DFT results

[PBE] Bi2OTe2, isolated sheet: mean nearest-neighbour distance = 2.749 Å, thickness d from the bottommost to the topmost atom = 13.53 Å, length of lattice vector a = 4.199 Å, mean distance between the Te site and its first-shell neighbors = 3.077 Å
[PET-OMat-S (machine-learned potential)] Fe3RuSi4 (space group R3), biaxially strained by -1% in the (0001) plane: total energy per atom referenced to zero strain = 3.111 meV/atom, average in-plane stress (σxx + σyy)/2 (tensile > 0) = -4.343 GPa
[PET-OMat-S (machine-learned potential)] SeTeW, isolated sheet, in-plane strain: +2.25%, biaxial: softest optical mode frequency at q = 0 (negative if unstable) = 74.59 cm⁻¹
[GW (G0W0 from PBE)] BN (space group Fmm2), -2.4% uniaxial strain along [100]: theoretical direct band gap = 6.327 eV; vs expt.: BN (hexagonal (layered), P63/mmc): smallest direct gap 6.42 eV (film, 300 K, photocurrent excitation spectroscopy)
[r2SCAN] O4SiZr (space group P4/mmm): E_f = -2.5 eV atom⁻¹; vs expt.: O4SiZr (phase not stated): formation enthalpy -2033.4 kJ/mol (298 K)
[HSE06@PBE] HfO8Sn3 (space group Cmmm), biaxially strained by -1.5% in the (001) plane: theoretical direct band gap = 3.478 eV
[LDA] ScSi2V (space group Pmn21): atomic volume = 15 Å3/atom
[LDA (VWN)] FeNi (space group Pm-3m): density of states N(E) averaged over approximately EF ± 0.2 eV = 1.716 states/eV per atom, Fermi-surface average of vF = 2.469 10⁵ m/s, spin polarization near EF = -79.10 %, highest spin moment of any atom = 2.757 μ_B; vs expt.: Fe0.5Ni0.5 (alloy, Fm-3m): ordered moment 2.6 μB (for Fe, neutron diffraction and magnetometry)